| Compound | Space group | Case | Functional | Remark | Result | measured |
|---|---|---|---|---|---|---|
| monoclinic Ca2O2Cl3 | C2/m, #12 | - | OFR2 | - | electronic DOS in a window of about ±0.2 eV centered on the Fermi energy 0.634 states/eV per atom | - |
| hexagonal VMo2NbSe8 | P-6m2, #187 | - | HSE06+D3(BJ) | - | maximum site-projected spin moment 1.192 μ_B | - |
| tetragonal PtZn3 | I4/mmm, #139 | iridium on the platinum site, 1 of 9 replaced | r2SCAN | - | cell parameter a 3.737 Å; cell length c 7.957 Å; mean dopant-site bond length (CN = 12) 2.680 Å; atomic volume change ΔΩ/Ω_0 -0.258 % | - |
| Zr4AlC3 | P63/mmc | neutral Zr interstitial, 48-atom cell | HSE06 | - | electronic DOS in a window of about ±0.4 eV centered on the Fermi energy 0.180 states/eV per atom | - |
| monoclinic Pb2Cd2Sn4Te3S5 | Cm, #8 | - | r2SCAN | doubtful: it includes the strain energy of another functional's geometry | enthalpy of formation -0.43 eV atom⁻¹ | - |
| rutile HfO2 (0 0 1) surface | - | d_slab = 4.8 Å | LAK | - | electron affinity χ 2.24 eV | HfO2 (phase not stated): electron affinity = 2.7 eV |
| monoclinic Hf3TiN4 | C2/m, #12 | neutral nitrogen-site vacancy (site 4 of 5), 48-atom host supercell | GAM | - | electronic DOS in a window of about ±0.4 eV centered on the Fermi energy 0.366 states/eV per atom | - |
| orthorhombic Ba2Cu3O5 | Immm, #71 | - | PBEsol | - | average volume per atom 13.5 A^3/atom | - |
| CuCNS | P63mc | Ge substituting for S, 1 in 8 | HSE06 | - | calculated maximum gap around the Fermi energy 1.366 eV; calculated HOMO-LUMO energy gap ΔE_HL 0.000 eV | undoped CuCNS (P63mc): band gap = 3.6 eV |
| tetragonal Sc4TiIr5 (1 1 0) surface | P4/mmm, #123 | d_slab = 8.7 Å | SevenNet-l3i5 (machine-learned potential) | - | E_surf 1.38 J m⁻² | - |
| cubic PdAl2 | Fm-3m, #225 | iron on the palladium site, 1 of 16 replaced | OFR2 | - | electronic DOS in a window of about ±0.4 eV centered on the Fermi energy 0.405 states/eV per atom | - |
| hexagonal Zr3CoNi2Al3 (10-10) surface | P-62m, #189 | d_slab = 11.7 Å | PBEsol | - | work function 3.79 eV | - |